Simulation summary

Crystal & Symmetry & Method & Remark & Result & experiment \\
\hline
Mg2Si & Fm-3m & HSE & - & calculated smallest direct band-gap energy Eg,dir 2.54 eV & smallest direct gap = 2.17 eV \\
Fr2AgTaS4 & C2 & HSE & - & calculated smallest direct band-gap energy Eg,dir 3.53 eV & - \\
SiO2 & I4_132, No. 214 & r²SCAN & - & calculated smallest direct band-gap energy Eg,dir 6.40 eV & SiO2 (P42/mnm): optical gap = 8.75 eV (single crystal, 290 K, optical absorption threshold) \\
cubic RbMgF3 & - & HSE & - & calculated smallest direct band-gap energy Eg,dir 9.78 eV & - \\
LiMnF4 & I4_1md, No. 109 & r²SCAN & - & calculated smallest direct band-gap energy Eg,dir 1.57 eV & - \\
BaCa2Sb2 & P-3m1, No. 164 & HSE & - & calculated smallest direct band-gap energy Eg,dir 2.16 eV & - \\
AgBiO2 & C2/c & HSE & - & calculated smallest direct band-gap energy Eg,dir 2.01 eV & - \\
half-Heusler LiMgSb & - & HSE & - & calculated smallest direct band-gap energy Eg,dir 2.47 eV & - \\
KAu3S2 & R-3m & HSE & - & calculated smallest direct band-gap energy Eg,dir 3.81 eV & - \\
Mg2NCl & R-3m, No. 166 & r²SCAN & - & calculated smallest direct band-gap energy Eg,dir 2.97 eV & - \\
Rb2LuCl5 & C2/m & GGA-PBE & - & calculated smallest direct band-gap energy Eg,dir 5.09 eV & - \\
LiErTe2 & R-3m & HSE & 4f levels left out & calculated smallest direct band-gap energy Eg,dir 3.05 eV & - \\
half-Heusler ZrPtSn & - & PBE0 & - & calculated smallest direct band-gap energy Eg,dir 2.83 eV; mass per unit volume 10.47 g/cm³ & - \\
KBiO2 & C2/c & r2SCAN+rVV10 & - & calculated smallest direct band-gap energy Eg,dir 2.02 eV & - \\
LiAg(OH)2 & C2, No. 5 & HSE & - & calculated smallest direct band-gap energy Eg,dir 4.90 eV; mass per unit volume 3.76 g/cm³; formation energy with respect to competing phases 16 meV atom⁻¹ & - \\
Cs3OCl & Cmcm, No. 63 & HSE & - & calculated smallest direct band-gap energy Eg,dir 2.27 eV & - \\
FePdCl6 & C2, No. 5 & r2SCAN+U+rVV10 & - & calculated smallest direct band-gap energy Eg,dir 0.75 eV & - \\
LaCdPO & R-3m & HSE & - & calculated smallest direct band-gap energy Eg,dir 2.17 eV; mass per unit volume 6.09 g/cm³; formation energy with respect to competing phases -30 meV atom⁻¹ & - \\
NaCu2InI6 & C2/m & HSE & - & calculated smallest direct band-gap energy Eg,dir 0.82 eV & - \\
Na2SO4 & Fd-3m & HSE & - & calculated smallest direct band-gap energy Eg,dir 6.68 eV & - \\
K2NiCl6 & P-3m1, No. 164 & HSE & - & calculated smallest direct band-gap energy Eg,dir 1.75 eV & - \\
LiBaPb2MgF9 & Cm & HSE & - & calculated smallest direct band-gap energy Eg,dir 6.29 eV; mass per unit volume 6.25 g/cm³; formation energy with respect to competing phases 23 meV atom⁻¹ & - \\
YCl3 & P6_3/m, No. 176 & HSE & - & calculated smallest direct band-gap energy Eg,dir 5.37 eV & - \\
TlAgTeCl6 & P312, No. 149 & HSE & - & calculated smallest direct band-gap energy Eg,dir 3.23 eV & - \\
RbNaCrO4 & P63 & r2SCAN+rVV10 & - & calculated smallest direct band-gap energy Eg,dir 3.47 eV & - \\
TlNO3 & Pnma, No. 62 & HSE & - & calculated smallest direct band-gap energy Eg,dir 4.88 eV & - \\
NaVO2F2 & P2_1, No. 4 & GGA-PBE & - & calculated smallest direct band-gap energy Eg,dir 2.93 eV & - \\
Ra2CrWO6 & Cmc2_1, No. 36 & r2SCAN+U+rVV10 & - & calculated smallest direct band-gap energy Eg,dir 1.36 eV & - \\
Tl2Sr2SnS4 & P-3m1 & HSE & - & calculated smallest direct band-gap energy Eg,dir 1.98 eV & - \\
Na2LiP & P6_3/mmc, No. 194 & LAK & - & calculated smallest direct band-gap energy Eg,dir 1.91 eV & - \\
La3N2Br3 & Cmcm, No. 63 & GGA-PBE & - & calculated smallest direct band-gap energy Eg,dir 2.22 eV & - \\
KAs3O4Cl2 & P1, No. 1 & r2SCANh & - & calculated smallest direct band-gap energy Eg,dir 4.74 eV; mass per unit volume 3.08 g/cm³ & - \\